Computed values

We ran DFT (r2SCAN) on Ag$_{2}$Sn in Cmcm, no. 63 and found that its theoretical density is 9.34 g/cm3, its E$_{hull}$ (compound itself excluded from the hull) is 81 meV per atom, its atomisation energy per atom is 2.92 eV atom⁻¹ and its density of states at the Fermi level is 0.30 per eV per atom.
We ran DFT (r2SCAN) on CaAlCH in R$\bar{3}$m, no. 166 and found that its computed smallest direct band-gap energy E$_{g}$,dir is 2.01 eV.
We ran isotropic Eliashberg theory in PBEsol on CaPtSi$_{3}$ in I4mm, no. 107 and found that its isotropic Eliashberg T$_{c}$ is 0.9 K. Measurements on it find a superconducting temperature of 2.3 K (from the heat capacity's onset, on a polycrystal with impurity phases).
When cubic Rb2KScCl6 in Fm-3m, no. 225 is calculated with r²SCAN+rVV10 (remark: without LO-TO splitting), the highest-frequency Γ mode without LO–TO splitting is 321 1/cm.
When B$_{2}$C$_{2}$Ti$_{3}$ in R$\bar{3}$m, no. 166 is calculated with DFT-PBEsol, the phonon contribution to the resistivity at T = 300 K along the best-conducting axis is 7.65 μΩ-cm, the ρ$_{max}$/ρ$_{min}$ over crystal directions is 1.07, the Ziman resistivity ρ$_{e}$-ph at T = 77 K is 0.22 μΩ-cm, the relative temperature coefficient of the electron-phonon resistivity, d(ln ρ)/dT, at 300 K is 0.57 % per K, the electron momentum relaxation time at 300 K (Drude model) is 46.9 fs and the PBEsol plasma energy is 3.62 eV.
We ran DFT (r2SCAN) on Nd$_{2}$O$_{9}$Ti$_{3}$ in P$\bar{3}$c1, no. 165 (remark: 4f levels left out) and found that its computed band-gap energy is 2.69 eV.
When ClK$_{3}$O in Pnma, no. 62 is calculated with DFT (r2SCAN), the optical permittivity ε$_{opt}$ is 2.58.
When PaScTc2 in Fm-3m is calculated with DFT (r2SCAN), the magnetic moment per atom is 0.00 Bohr magnetons per atom.